First-principles data

r2SCAN+rVV10 run on HfPbF6 (P-6) finished: density = 7.26 g/cm3, energy relative to competing phases = 89 meV per atom, cohesive energy per atom = 5.38 eV/atom
DFT-r2SCAN run on MnLaON (Pmmn) finished: largest atom-resolved magnetic moment = 3.65 μ_B, μ_0M_s = 0.00 T, E(lowest non-FM order) − E(FM) = -419 meV per magnetic atom
r2SCAN+rVV10 run on KCdAs (P-6m2) finished: density = 4.22 g/cm3, energy relative to competing phases = 54 meV per atom, cohesive energy per atom = 2.27 eV/atom
DFT-HSE06 run on PdSe6Cl2 (P21/c) finished: theoretical electronic band gap = 1.9 eV
DFT-r2SCAN run on Ti4Nb13 (I4/m) finished: density = 7.68 g/cm3, energy relative to competing phases = 26 meV per atom, cohesive energy per atom = 5.99 eV/atom, electronic DOS g(EF) = 1.38 per eV per atom
DFT-r2SCAN run on Co6Mn3Ge2As (I4/mmm) finished: E_f = -0.3 eV/atom
DFT-r2SCAN run on NaLaO4 (I-42d) finished: total magnetic moment per atom = 0.0 μB per atom
DFT-r2SCAN run on YAu2 (I4/mmm) finished: bulk modulus B0 = 108 GPa
DFT-r2SCAN run on Li4Mg3Hg (R3m) finished: E_f = -0.1 eV/atom
DFT-r2SCAN run on YLiO2 (R-3m) finished: V/N = 12 Å³/atom [observed: YLiO2 (P21/c): volume = 12.87 Å³/atom (diffraction)]
DFT-r2SCAN run on Al2Fe6C (Fm-3m) finished: density = 6.42 g/cm3, energy relative to competing phases = 136 meV per atom, cohesive energy per atom = 4.78 eV/atom, electronic DOS g(EF) = 0.59 per eV per atom
DFT-PBE run on B4O5S (C2) finished: V/N = 30 Å³/atom
DFT-HSE06 run on TlRbO (C2/m) finished: theoretical electronic band gap = 1.9 eV
DFT-r2SCAN run on EuBeP (P-6m2) finished: theoretical electronic band gap = 0.0 eV
DFT-r2SCAN run on FeMnTlS3 (C222_1) finished: V/N = 24 Å³/atom
DFT-HSE06 run on Mg2LiKH6 (P-31m) finished: theoretical electronic band gap = 4.6 eV
DFT-r2SCAN run on MoSCl (F-43m) finished: density = 4.67 g/cm3, energy relative to competing phases = -22 meV per atom, cohesive energy per atom = 4.37 eV/atom
DFT-r2SCAN run on Ni3Zn (P63/mmc) finished: density = 9.08 g/cm3, energy relative to competing phases = 29 meV per atom, cohesive energy per atom = 3.96 eV/atom, electronic DOS g(EF) = 0.79 per eV per atom
DFT-r2SCAN run on TiScLiO4 (P2/c) finished: V/N = 11 Å³/atom
r2SCAN+U run on HfMnF6 (Fm-3m) finished: total magnetic moment per atom = 0.0 μB per atom
DFT-r2SCAN run on ThZnSbN (P4/nmm) finished: V/N = 21 Å³/atom
DFT-r2SCAN run on BaLiN (Pnma) finished: E_f = -0.5 eV/atom
DFT-r2SCAN run on Li4SeO5 (I4) finished: total magnetic moment per atom = 0.0 μB per atom
evGW0 run on CaH5B (Pmn2_1) finished: theoretical electronic band gap = 6.2 eV